crystal & space group & functional & remark & volume [Å³ per atom] & expt. \\
\hline
HfZr4BN4 & Cm & PET-MAD-S 1.6 (machine-learned potential) & - & 12.5 & - \\
Ca$_{4}$FeMnNiC$_{5}$ & Cm & DFT (r2SCAN) & doubtful & 16.3 & - \\
Y2Sc2CSb2 & I4/mmm & DFT (r2SCAN) & - & 22.6 & - \\
AgZnHgGaS$_{2}$Se$_{2}$ & Cm & BEEF-vdW & - & 25.3 & - \\
CdGePAs & I2$_{1}$2$_{1}$2$_{1}$ & DFT (r2SCAN) & - & 23.8 & - \\
SiN & Pnnm & hybrid DFT (HSE06) & - & 12.4 & - \\
Sr2Ca & I4/mmm & DFT (PBEsol) & - & 47.9 & - \\
MgZnSnO$_{4}$ & Imma & DFT (r2SCAN) & - & 11.7 & - \\
ordered In$_{0.5}$Ga$_{0.5}$S$_{0.5}$Te$_{0.5}$ & P$\bar{3}$m1 & HSE06+D3 & - & 28.5 & - \\
ordered Cd$_{0.4}$Zn$_{0.6}$S$_{0.4}$Te$_{0.6}$ & R3m & hybrid DFT (HSE06) & - & 27.6 & - \\
cubic inverse perovskite Ca$_{3}$SiO & - & hybrid DFT (HSE06) & - & 20.9 & Ca3SiO (Pnma): volume 20.98 Å³/atom (diffraction) \\
MgZnAl4O8 & Amm2 & DFT (r2SCAN) & - & 8.6 & - \\
Zr$_{5}$RuFe$_{4}$ & P4/mmm & DFT (PBEsol) & - & 15.6 & - \\
CrAl$_{3}$ & P6$_{3}$/mmc & DFT (r2SCAN) & doubtful & 14.9 & - \\
ordered Hf$_{0.5}$Ti$_{3.5}$Mo$_{3}$ & Pm & PET-MAD-S 1.6 (machine-learned potential) & - & 16.4 & - \\
V$_{2}$FePt$_{5}$ & Cmmm & DFT (PBEsol) & doubtful & 14.0 & - \\